DFT results

| Crystal | Symmetry | System | experiment | Theory | Remark | Result |
|---|---|---|---|---|---|---|
| NbWSe3Te | P3m1 | +3% equibiaxial strain in (0001), other strain components zero | - | r2SCAN+rVV10 | - | near-Fermi-level density of states (DOS, window half-width ≈ 0.2 eV) 0.511 states/eV per atom; elastic strain energy 24.04 meV per atom; ⟨σ_∥⟩ (tension positive) 5.380 GPa |
| indium nitride (InN) | P-6m2 | P = 3 GPa | - | DFT (PBEsol) | - | near-Fermi-level density of states (DOS, window half-width ≈ 0.2 eV) 0.162 states/eV per atom; mean Fermi velocity ⟨v_F⟩ 4.082 10⁵ m/s; relative enthalpy (H − H_wurtzite) 490.7 meV per atom |
| alpha-Zr | P6_3/mmc | - | - | TPSS | - | near-Fermi-level density of states (DOS, window half-width ≈ 0.2 eV) 1.083 states/eV per atom; mean Fermi velocity ⟨v_F⟩ 3.270 10⁵ m/s |
| Ta3S4 | C2/m | -1% uniaxial strain along [100] | - | DFT (PBE) | - | near-Fermi-level density of states (DOS, window half-width ≈ 0.2 eV) 0.428 states/eV per atom; elastic strain energy 0.790 meV per atom; uniaxial normal stress (compression negative) -1.395 GPa |
| RbFePBr | Cc | uniaxially strained by +1% along [001] | - | DFT (PBEsol) | doubtful | near-Fermi-level density of states (DOS, window half-width ≈ 0.2 eV) 0.646 states/eV per atom; elastic strain energy 0.667 meV per atom; uniaxial normal stress (compression negative) 0.809 GPa |
| LuAu2In intermetallic | Fm-3m | - | - | DFT (PBE) | - | near-Fermi-level density of states (DOS, window half-width ≈ 0.2 eV) 0.419 states/eV per atom; mean Fermi velocity ⟨v_F⟩ 9.008 10⁵ m/s |
| zirconium vanadium selenide (ZrVSe4) | P4/mmm | - | - | DFT (r2SCAN) | doubtful | near-Fermi-level density of states (DOS, window half-width ≈ 0.2 eV) 0.234 states/eV per atom; spin polarisation in the vicinity of the Fermi level -3.15 % |
| ScAl2P3 | P-6m2 | - | - | DFT (LDA) | - | near-Fermi-level density of states (DOS, window half-width ≈ 0.2 eV) 0.202 states/eV per atom |
| Fe4Co intermetallic | I4/mmm | - | - | r2SCAN+rVV10 | - | near-Fermi-level density of states (DOS, window half-width ≈ 0.2 eV) 0.385 states/eV per atom; spin polarisation in the vicinity of the Fermi level -39.14 %; maximum atom-resolved spin moment 2.776 μ_B |
| AgPd2Sn | F-43m | - | - | DFT (r2SCAN) | - | near-Fermi-level density of states (DOS, window half-width ≈ 0.2 eV) 0.386 states/eV per atom; mean Fermi velocity ⟨v_F⟩ 9.493 10⁵ m/s |
| D019 Fe3Sn | - | ferromagnetic order | Fe3Sn (D0_19, P63/mmc): ordered moment = 2.27 μB (for Fe, 77 K) | DFT (PBE) | - | near-Fermi-level density of states (DOS, window half-width ≈ 0.2 eV) 0.629 states/eV per atom; spin polarisation in the vicinity of the Fermi level -3.69 %; maximum atom-resolved spin moment 2.344 μ_B |
| WO2Te | P4/mmm | - | - | PW91 | - | near-Fermi-level density of states (DOS, window half-width ≈ 0.2 eV) 0.139 states/eV per atom |
| titanium iron tin carbide (Ti2Fe4SnC) | P4/mmm | - | - | DFT (PBEsol) | doubtful | near-Fermi-level density of states (DOS, window half-width ≈ 0.2 eV) 0.306 states/eV per atom |
| tantalum tungsten sulfide (TaWS4) | P-6m2 | [11-20] axis strained by +1.6%, remaining dimensions unchanged | - | PBE+D3(BJ) | - | near-Fermi-level density of states (DOS, window half-width ≈ 0.2 eV) 0.391 states/eV per atom; elastic strain energy 2.975 meV per atom; uniaxial normal stress (compression negative) 3.445 GPa |
| B27 FeB | - | biaxially strained by -1.5% in the (001) plane | unstrained FeB (Pnma): ordered moment = 1.1 μB (for Fe, 4 K, magnetisation) | DFT (PBEsol) | - | near-Fermi-level density of states (DOS, window half-width ≈ 0.2 eV) 0.797 states/eV per atom; spin polarisation in the vicinity of the Fermi level -73.27 %; maximum atom-resolved spin moment 1.220 μ_B |
| BaCoSO | Cmcm | [010] axis strained by +2.25%, remaining dimensions unchanged | unstrained BaCoSO (orthorhombic, BaZnSO type, Cmcm): ordered moment = 3.017 μB (single crystal, for Co, 100 K, neutron Laue diffraction refinement) | WC | - | near-Fermi-level density of states (DOS, window half-width ≈ 0.2 eV) 0.606 states/eV per atom; spin polarisation in the vicinity of the Fermi level -63.66 %; maximum atom-resolved spin moment 2.315 μ_B |